DFT results

Formula; Space group; Case; Theory; Remark; Result; experiment
Nb3Ta2HfN6; Cm; -; SevenNet-0 (machine-learned potential); -; "Voigt–Reuss–Hill shear modulus 112.6 GPa; Hill-averaged Young's modulus 300.9 GPa; highest phonon frequency at q = 0 for the cell used in the calculation 628.1 1/cm"; -
ZrHf2S6; C2/m; -; PET-OMat-S+D3(BJ) (machine-learned potential); -; formation energy -1.70 eV/atom; -
Al5Rh4Ir; P4/m; neutral rhodium vacancy, simulation box of 30 atoms; GGA-PBEsol; doubtful; average DOS within approximately ±0.4 eV of the Fermi level 0.258 states/eV per atom; -
Al2GaScN4; Cm; (010)-oriented surface, film thickness 8.1 Å; GGA-PBE; -; VBM depth below vacuum 4.95 eV; -
TiHfGe2Si2; F222; titanium-site manganese, 1/6 substitution; r²SCAN; -; "average DOS within approximately ±0.4 eV of the Fermi level 0.328 states/eV per atom; near-EF spin polarization 1.76 %; total magnetic moment per cell 2.34 μB; maximum local spin moment 3.269 μB"; -
Ti8Si7Ge; C2/m; As substituting for Si (site 3 of 4), 1 in 14; GGA-PBEsol; -; energy of substitution -0.01 eV; -
ScGe2SbSe5; -; Cd substituting for Sb in a sheet, 1 in 4; r²SCAN; doubtful: it includes the strain energy of another functional's geometry; energy of substitution -0.85 eV; -
CoSe; P63/mmc; -; GGA-PBEsol; -; cell volume per atom 13.9 Å3/atom; volume 15.12 Å³/atom (diffraction)